First-principles data

| Crystal | Space group | experiment | Functional | Remark | net magnetization [μB/atom] |
|---|---|---|---|---|---|
| Cr3Si-type AlNb3 | - | - | r²SCANh | - | 0.00 |
| CdCl2-type MnCl2 | - | - | PBE0 | in its own antiferromagnetic order | 0.00 |
| Zn2EuP2 | P-3m1, trigonal | saturation moment per atom 1.4 μB (trigonal anti-La2O3 (CaAl2Si2) type, single crystal, in a saturating field, magnetisation versus field) | DFT-HSE06 | - | 1.40 |
| Sr | Fm-3m | - | optB86b-vdW | - | 0.00 |
| EuKGeS4 | P21, monoclinic | - | optB88-vdW | - | 0.86 |
| L10 PtFe | - | net moment 1.7 μB/atom | OFR2 | in its own antiferromagnetic order | 0.00 |
| L12 Ni3Si | - | - | DFT-HSE06 | - | 0.06 |
| LiEuPSe4 | Ama2 | - | r²SCAN+D4 | in its own antiferromagnetic order | 0.00 |
| A15 SnV3 | - | - | r²SCAN+D4 | in its own antiferromagnetic order | 0.00 |
| Rh3Ce | Pm-3m, cubic | - | r²SCAN+D4 | - | 0.00 |
| haydeeite (Cu3MgO6H6Cl2) | - | - | revTPSS | - | 0.17 |
| Cr3C2 | Pnma | - | vdW-DF3-opt2 | - | 0.00 |